First-principles data

Calculations on Mg2Cd3HgSe6 (space group P3m1) with DFT (LDA) yield a harmonic average of the effective mass of holes over crystal directions of 0.138 mₑ.

With DFT-PBEsol, we obtain for TaMo6 (space group R-3m, no. 166) an intrinsic resistivity at 300 K of 6.0 μΩ-cm.

With DFT-HSE06, we obtain for Ti2PdAg (space group P4/mmm, no. 123) (remark: without LO-TO splitting) an ω_max(Γ) of 231 cm^-1.

Calculations on YGaAl2N4 (space group Cm, no. 8) with DFT-HSE06 yield a calculated smallest direct gap of 3.913 eV.

With WC, we obtain for SrPdSi3 (space group I4mm) a density of electronic states g(E) within roughly 0.2 eV on either side of the Fermi level of 0.333 states/eV per atom.

Calculations on In6PAs5 (space group P-4m2) with DFT-r2SCAN (remark: without LO-TO splitting) yield an ω_max(Γ) of 307 cm^-1.

Calculations on KSnAs (space group P3m1, no. 156) with DFT (LDA) yield a lowest ω_opt(Γ) (< 0 if imaginary) of 96.13 cm^-1.

Calculations on Zr2Pt2SnSi (space group R3m) with PET-OMat-S (machine-learned potential) yield a mean atomic volume of 20.6 Å³ per atom.

With r²SCAN+rVV10, we obtain for Hf8Co2MgAg (space group I4/mmm, no. 139) a density of electronic states g(E) within roughly 0.4 eV on either side of the Fermi level of 0.606 states/eV per atom, a spin polarization near the Fermi level of -5.91 % and a largest local spin magnetic moment μ_spin of 1.379 μB.

Calculations on ZrTi2TaGe2 (space group P4mm, no. 99) with DFT-PBEsol (remark: without LO-TO splitting) yield an ω_max(Γ) of 356 cm^-1.

Calculations on cubic Mn2RuSn (space group F-43m, no. 216) (-1.5% biaxial strain in (111), no Poisson relaxation) with BEEF-vdW yield a density of electronic states g(E) within roughly 0.2 eV on either side of the Fermi level of 1.053 states/eV per atom, an average band velocity magnitude at EF of 1.966 10⁵ m/s, a spin polarization near the Fermi level of -52.76 % and a largest local spin magnetic moment μ_spin of 3.400 μB.

With HISS, we obtain for Y2C3N6 (space group C2/m) (-4.5% biaxial strain in the (001) plane, other dimensions held) a calculated VBM–CBM gap of 3.97 eV.

With DFT-PBEsol, we obtain for LiZrSe2 (space group P-3m1, no. 164) (remark: without LO-TO splitting) an ω_max(Γ) of 329 cm^-1.

With DFT-r2SCAN, we obtain for TaAu3 (space group I4/mmm, no. 139) a ΔEf of 0.03 eV atom⁻¹.

Calculations on InGa2Sn (space group P4/mmm, no. 123) with WC yield a mean atomic volume of 22.1 Å³ per atom.

With DFT-r2SCAN, we obtain for Hg2Cd2SeTe3 (space group Fmm2, no. 42) a mean atomic volume of 33.7 Å³ per atom.

With optPBE-vdW, we obtain for Sr2CN2F2 (space group P-3m1, no. 164) (-0.5% strain applied along the [1-100] axis) (remark: without LO-TO splitting) an ω_max(Γ) of 2074 cm^-1.

Calculations on AuCNS (space group R3m, no. 160) with PET-MAD-S 1.6 (machine-learned potential) (remark: without LO-TO splitting) yield an ω_max(Γ) of 2138 cm^-1.

With PET-MAD-S 1.6 (machine-learned potential), we obtain for In4BAs4Sb (space group R3m, no. 160) an arithmetic mean of the Voigt and Reuss shear moduli of 28.77 GPa, a VRH Young's modulus of 74.23 GPa, an elastic stiffness c11 of 97.32 GPa, an elastic stiffness c12 of 37.85 GPa, an elastic stiffness c13 of 33.41 GPa and an elastic stiffness c33 of 128.6 GPa.

With DFT-PBEsol, we obtain for Cs3NaS (space group Pm-3m, no. 221) (fixed Cs3NaSe cell) (remark: without LO-TO splitting) an ω_max(Γ) of 94 cm^-1.

With r²SCAN+rVV10, we obtain for Ti5Ru3 (space group P4/mmm, no. 123) a ΔEf of -0.65 eV atom⁻¹.

With DFT-PBEsol, we obtain for CaMnF6 (space group R-3) (-4.5% uniaxial strain along [0001], other dimensions held) a lowest ω_opt(Γ) (< 0 if imaginary) of 91.90 cm^-1.

With r²SCAN+D3(BJ)-ATM, we obtain for Cs3Li3Bi2 (space group R-3m, no. 166) a calculated VBM–CBM gap of 1.16 eV.

With DFT-PBEsol, we obtain for RbAgS (space group P6_3/mmc, no. 194) an elastic stiffness c33 of 42.27 GPa, an elastic stiffness c44 of 15.70 GPa, a νH of 0.269, a longitudinal wave velocity of the polycrystalline aggregate of 3.656 km s⁻¹, a polycrystalline shear wave velocity of 2.055 km s⁻¹ and a θD from elastic constants of 229.5 K.

Calculations on Cd5SSe3Te (space group R3m, no. 160) with Stillinger-Weber (force field) (remark: without LO-TO splitting) yield an ω_max(Γ) of 351 cm^-1.

Calculations on Na2Ba (space group P6_3/mmc, no. 194) with DFT-PBEsol yield a unit-cell edge length a of 7.180 Å, a unit-cell parameter c of 11.72 Å, a density of 2.327 g/cm^3 and a nearest-neighbor distance averaged over all atoms of 3.760 Å. In experiments on it, a = 7.393, c = 11.999 Å (diffraction).

With DFT (LDA), we obtain for B19 MoIr (-3% strain applied along the [001] axis) (remark: without LO-TO splitting) an ω_max(Γ) of 254 cm^-1.

Calculations on Li7TaO6 (space group R3, no. 146) (-2.4% strain applied along the [0001] axis) with DFT-PBEsol (remark: without LO-TO splitting) yield an ω_max(Γ) of 748 cm^-1.

Calculations on MgMoO4 (space group Cmcm, no. 63) with vdW-DF-cx yield a harmonic average of the effective mass of holes over crystal directions of 1.422 mₑ.

Calculations on Mg5Cd3C4 (space group P-43m, no. 215) with MACE-MPA-0 (machine-learned potential) (remark: doubtful: the cell and its end members may not have kept one structure) yield an E_mix (ref. Mg2C and Cd2C, both Fm-3m) of -19.71 meV atom⁻¹.

Calculations on pyrite-type SiO2 (space group Pa-3, no. 205) with PBE0 yield a lowest ω_opt(Γ) (< 0 if imaginary) of 344.4 cm^-1.

Calculations on HfAuAl (space group P-6m2, no. 187) with v2-sregTM yield a calculated VBM–CBM gap of 0.00 eV.